DFT results

Ge13Si (R3m), +3% biaxial strain in the (10-10) plane, other dimensions held | PBEsol0 | calculated band gap: 0.70 eV
orthorhombic ordered Hf₀.₇₅Zr₀.₂₅O₂ (Pmm2), ε_biax = +1.6% in the (001) plane | PET-OMat-S (machine-learned potential) | energy relative to the unstrained cell: 9.918 meV/atom | mean in-plane stress, positive in tension: 8.520 GPa
monoclinic Ir₃PdGeSi₃ (Pm) | PBEsol | density of states within about 0.2 eV of the Fermi level: 0.239 states/eV per atom
rhombohedral Ti₃VWC₅ (R3m) | GFN1-xTB (tight binding) | volume: 9.3 Å³ per atom
rhombohedral BaNi₂P₂O₈ (R3̄), ε_biax = +1.5% in the (101̄0) plane, all other strains zero | vdW-DF-cx | largest spin moment on one atom: 1.550 μB [experiment: unstrained BaNi2P2O8 (R-3): ordered moment 2 μB (for Ni, 4.2 K, neutron diffraction)]
monoclinic ordered Sn₀.₂₅Si₀.₇₅O₂ (P2/m) | PBE | lattice constant a: 4.352 Å | lattice constant b: 2.830 Å | lattice constant c: 8.853 Å | density: 5.040 g/cm³ | mean distance to the nearest neighbour: 1.829 Å | β of the conventional cell: 90.35 °
monoclinic ordered GeS₀.₇₅Se₀.₂₅ (C2/m) | SevenNet-l3i5 (machine-learned potential) | volume: 20.9 Å³ per atom
monoclinic In₂Ge₂O₇, under 6 GPa pressure | PET-MAD-S 1.6+D3(BJ) (machine-learned potential) | volume: 12.4 Å³ per atom [experiment: In2Ge2O7 (C2/m) at ambient pressure: volume 12.73 Å³/atom (300 K, diffraction)]
tetragonal Sn₃ZnO₄ (P4mm) | LDA | energy of formation: -1.54 eV per atom
trigonal InScO₃ (P3m1), ε_biax = +1.2% in the (112̄0) plane | vdW-DF-cx | hole mass (harmonic mean over directions): 1.180 m_e
trigonal Ba₂Bi₂Se₅ (P3̄m1) | rev-vdW-DF2 | hole mass (harmonic mean over directions): 0.517 m_e | shear modulus (Hill average): 21.39 GPa | Young's modulus (Hill average): 54.03 GPa | elastic constant C11: 71.69 GPa | elastic constant C12: 20.95 GPa
hexagonal Zr₃C (P6₃22) | SevenNet-l3i5 (machine-learned potential) | bulk modulus: 87 GPa
L12 AuPd₃ (Pm3̄m) | MACE-MPA-0 (machine-learned potential) (remark: without LO-TO splitting) | top optical phonon: 183 cm⁻¹
In5GaN6 (Pmm2), +3% biaxial strain in the (001) plane | MACE-MPA-0 (machine-learned potential) | energy relative to the unstrained cell: 10.71 meV/atom | mean in-plane stress, positive in tension: 3.633 GPa
MnP-type PtGe (Pnma), -0.8% biaxial strain in the (001) plane | r2SCAN | longest distance from Ge to its first shell of neighbours: 2.664 Å | strain normal to the (001) plane: 0.864 %
Sn3C2Ge (P3m1), at 6 GPa | r2SCAN | density of states within about 0.4 eV of the Fermi level: 0.158 states/eV per atom